r²SCAN+rVV10 run on Mg2CdO3 (space group P-3m1), at 6 GPa finished: average volume per atom = 10 Å^3/atom
HSE06 run on Ba4PbO5 (space group I4) finished: ρ = 6.758 g/cm³, mean distance to the closest neighbouring atom = 2.580 Å, unit-cell edge length a = 8.579 Å, lattice parameter c = 5.586 Å, average nearest-neighbor distance at the 6-coordinate Ba site = 2.749 Å
rVV10 run on LaPtBr (space group P-3m1) finished: calculated electronic band gap = 1.3 eV
HSE06 run on SrCO3 (space group R3m), +0.75% axial strain in the [0001] direction finished: average volume per atom = 13 Å^3/atom [experiment: unstrained SrCO3 (Pnma): volume 12.84 Å³/atom (diffraction)]
r2SCAN run on LuCuAl (space group P63/mmc) finished: out-of-plane (c-axis) ρλ product = 6.887 10⁻¹⁶ Ω m²
PET-MAD-S 1.6 (machine-learned potential) run on GaAlSSe2 (space group Cc), -3% (001) biaxial strain finished: lowest ω_opt(Γ) (< 0 if imaginary) = 66.31 cm-1
LDA run on Pt2CuAl (space group Pmmm) finished: electronic DOS in a window of about ±0.2 eV centered on the Fermi energy = 0.234 states/eV per atom, ΔE relative to I4/mmm = 25.27 meV per atom
PBEsol run on CuV2O6 (space group P-1), -0.5% axial strain in the [001] direction (remark: without LO-TO splitting) finished: highest-frequency Γ mode without LO–TO splitting = 943 cm-1
HSE06 run on Sc2O (space group P63mc) finished: electronic DOS in a window of about ±0.2 eV centered on the Fermi energy = 0.674 states/eV per atom
PBEsol run on RhCo5 (space group P4/mmm), in the unit cell of RhCu5 finished: net spin moment = 1.5 μB per atom
PBEsol run on ScAlN2 (space group P3m1) (remark: without LO-TO splitting) finished: highest-frequency Γ mode without LO–TO splitting = 745 cm-1
r2SCAN run on NaPt2Se3 (space group R-3m) (remark: without LO-TO splitting) finished: highest-frequency Γ mode without LO–TO splitting = 225 cm-1
r2SCAN run on L12 AuNi3 finished: enthalpy of formation = 0.1 eV/atom
PBEsol run on Ga2AlBP4 (space group R3m), -0.75% (11-20) biaxial strain finished: calculated electronic band gap = 0.8 eV
PET-OMAD-S (machine-learned potential) run on CuAl4 (space group I4/mmm) finished: compression modulus = 84 GPa
HSE06 run on NaLiCdO2 (space group C2/m), +1.5% (001) biaxial strain finished: average volume per atom = 13 Å^3/atom